Computed values

We ran rev-vdW-DF2 on ScGe2SbTe5 in P3m1 and found that its electron effective mass m* is 0.26 m_0.
When a nanosheet of GeSb₂SeTe₃ (ε = +1% along the shortest lattice translation, zero transverse strain) is calculated with LDA (remark: doubtful), the electron affinity is 5.08 eV.
When GeCSi₂O₈ in C2 is calculated with r²SCAN, the calculated energy gap is 5.45 eV.
We ran AM05 on HfNbPtSe₆ in P3m1 (remark: doubtful: it includes the strain energy of another functional's geometry) and found that its E_f is -0.81 eV/atom.
When a sheet of MoS2 (on the lattice of TaS2) is calculated with LDA, the workfunction is 5.45 eV.
When ordered KO₃Br₀.₅Cl₀.₅ in R3m is calculated with PBEsol, the electron effective mass m* is 0.98 m_0.
When GeSn₂N₄ in P2₁/m ([001] axis strained uniaxially by -1%) is calculated with AM05, the electron effective mass m* is 0.11 m_0.
We ran PBE on CdHgBe₃Se₅ in Imm2 and found that its E_f is -0.57 eV/atom.
When Li₄TiCO₆ in C2 ((001) plane strained biaxially by -2%) is calculated with MS2, the calculated min. direct gap is 4.786 eV.
We ran PBEsol on Li₃Co₂ZnO₆ in C2/m and found that its largest local spin magnetic moment μ_spin is 0.313 μB.
We ran PBE+D4 on MgCdZn2O4 in Cm (-1% biaxial strain in the (001) plane) and found that its calculated energy gap is 0.74 eV.
When CoFe in Imma ((001) plane strained biaxially by -0.8%) is calculated with PBEsol, the lattice parameter a is 2.762 angstrom, the lattice parameter b is 3.917 angstrom, the lattice parameter c is 7.974 angstrom, the density is 8.837 g/cm^3, the average nearest-neighbour interatomic distance is 2.397 angstrom and the minimum first-shell distance around Co is 2.397 angstrom. Experiment gives unstrained CoFe (wairauite, Pm-3m) a density of 8.23 g/cm³ (calculated from X-ray cell).
We ran PBEsol on lanthanum aluminum oxide in Imma ([001] axis strained uniaxially by -1%) and found that its average volume per atom is 10.7 Å³ per atom. When unstrained LaAlO3 (Pm-3m) is measured, the volume is 11.11 Å³/atom (diffraction).
We ran LAK on MnVO₃ in R3c and found that its N(E) within ~0.2 eV of EF is 0.602 states/eV per atom, its spin polarisation in the vicinity of the Fermi level is 100 % and its largest local spin magnetic moment μ_spin is 4.179 μB.
We ran HSE06 on ordered ScTa₀.₅Nb₀.₅O₄ in P2 (uniaxially strained by +2.4% along [100], zero transverse strain) and found that its calculated min. direct gap is 5.127 eV.
We ran MACE-MPA-0 (machine-learned potential) on ordered Ga₀.₃₇₅Al₀.₆₂₅N in Cm ((001) plane strained biaxially by -1.5%) and found that its E_strain is 5.561 meV atom⁻¹ and its average in-plane stress (tensile positive) is -5.430 GPa.